Calculated properties

## In4Se3S, two-dimensional structure, +1.6% in-plane biaxial strain
SCAN results
remark: doubtful
ionization potential: 6.14 eV

## WSn3S8 (R-3m), -0.8% biaxial strain in the (0001) plane
PBE results
volume: 23.9 Å³ per atom

## B1 rubidium fluoride
PBE results
remark: doubtful
hole mass (harmonic mean over directions): 3.283 m_e

## bismuth telluride (R-3m)
PBE+D4 results
lowest optical phonon at the zone centre (negative if imaginary): 42.32 cm⁻¹

## GeSSe (P3m1), lattice fixed to that of SnSSe
PBE+D3(BJ) results
mean distance to the nearest neighbour: 2.569 Å
mean distance from the Ge site to its 6 nearest neighbours: 2.581 Å

## KNaBi2Hf4O12 (Pmm2), +0.5% biaxial strain in the (100) plane
PBEsol results
lattice constant a: 5.707 Å
lattice constant b: 8.249 Å
lattice constant c: 5.919 Å
density: 8.260 g/cm³
mean distance to the nearest neighbour: 2.105 Å
shortest distance from O to its first shell of neighbours: 2.008 Å

## Cu2InGaO4 (P2/m), -3% uniaxial strain along [100]
revPBE+D3(BJ) results
energy relative to the unstrained cell: 5.728 meV/atom
uniaxial stress, positive in tension: -4.825 GPa

## W3NbS4Te4 (Pm), biaxially strained by -2.4% in the (010) plane
r2SCAN+D3(BJ) results
density of states within about 0.4 eV of the Fermi level: 0.305 states/eV per atom
energy relative to the unstrained cell: 8.893 meV/atom
mean in-plane stress, positive in tension: -2.755 GPa

## VMoN2 (P-3m1), +2.4% biaxial strain in the (0001) plane
revTPSS results
density of states within about 0.2 eV of the Fermi level: 0.490 states/eV per atom
mean Fermi velocity: 4.670 10⁵ m/s

## PdTeSe (P3m1), +1.5% biaxial strain in the (0001) plane
rSCAN results
density of states within about 0.2 eV of the Fermi level: 0.434 states/eV per atom

## NaCa2Ta3O10 (P4/mmm)
PBE results
energy of formation: -2.82 eV per atom

## Sc3Al2N5 (C2/m)
LDA results
remark: doubtful: it includes the strain energy of another functional's geometry
energy of formation: -2.17 eV per atom

## Mn6ZnSnC2 (P4/mmm)
PBE results
net moment: 0.82 μB per atom
experiment: MnSn0.166667Zn0.166667C0.333333 (alloy, Pm-3m): saturation moment per atom 0.192 μB (1.8 K, isothermal magnetization M(H))

## CuSi4 (Ccce)
PET-OMAD-S (machine-learned potential) results
energy of formation: 0.18 eV per atom

## GeSi3 (P3m1), biaxially strained by -1% in the (10-10) plane
PBE results
lattice constant c: 6.381 Å
density: 3.111 g/cm³
mean distance to the nearest neighbour: 2.373 Å
shortest distance from Si to its first shell of neighbours: 2.364 Å
longest distance from Si to its first shell of neighbours: 2.422 Å
strain normal to the (10-10) plane: 0.451 %

## Fe2Pt2PdNi (Cm)
LDA results
net moment: 1.23 μB per atom

## LaScO3 (P3m1), at 4 GPa
PBE results
hole mass (harmonic mean over directions): 2.023 m_e

## Sn2PtS4Se2 (P3m1), under 4 GPa
PBE+D3(BJ) results
lattice constant a: 3.674 Å
lattice constant c: 15.28 Å
density: 6.683 g/cm³
mean distance to the nearest neighbour: 2.539 Å
shortest distance from Sn to its first shell of neighbours: 2.562 Å
longest distance from Sn to its first shell of neighbours: 2.662 Å

## Ni3CoB4 (Pm)
PBEsol results
density: 7.416 g/cm³
mean distance to the nearest neighbour: 1.943 Å
lattice constant a: 3.901 Å
lattice constant b: 2.962 Å
lattice constant c: 5.391 Å
β of the conventional cell: 90.41 °

## PtSn4-type IrSn4
PW91 results
remark: doubtful
density of states within about 0.2 eV of the Fermi level: 0.445 states/eV per atom

## ZrS2, sheet
LDA results
ionization potential: 6.38 eV

## GdYO2 (R3m)
MACE-MPA-0 (machine-learned potential) results
bulk modulus: 83 GPa

## NaAgClBr (R3m), biaxially strained by +2% in the (0001) plane
HSE06@PBE results
calculated band gap: 3.52 eV

## Pb2AlNbO6 (Pmm2)
PBEsol results
hole mass (harmonic mean over directions): 0.460 m_e

## Li2Ca4HgCd (R-3m)
PBE results
density of states within about 0.2 eV of the Fermi level: 0.862 states/eV per atom
shear modulus (Hill average): 15.01 GPa
Young's modulus (Hill average): 38.71 GPa
elastic constant C11: 53.90 GPa
elastic constant C12: 20.54 GPa
elastic constant C13: 16.49 GPa

## MgY4Co (F-43m)
PBE results
energy of formation: -0.15 eV per atom

## γ-cesium tin bromide
MACE-MPA-0 (machine-learned potential) results
energy of formation: -1.38 eV per atom

## ScBN2 (P3m1), lattice fixed to that of AlBN2
rev-vdW-DF2 results
calculated band gap: 1.94 eV

## TlMn4Ni3O12 (Im-3)
PBE+U results
energy of formation: -1.47 eV per atom

## Ir2NiCuAl4 (Cmmm)
PBEsol results
longest distance from Al to its first shell of neighbours: 3.059 Å

## aluminum nitride
r2SCAN results
calculated band gap: 4.94 eV
experiment: band gap 6.2 eV (wurtzite, 300 K, direct)

## GaAl3PSbAs2 (Amm2)
PET-OMat-S (machine-learned potential) results
volume: 24.4 Å³ per atom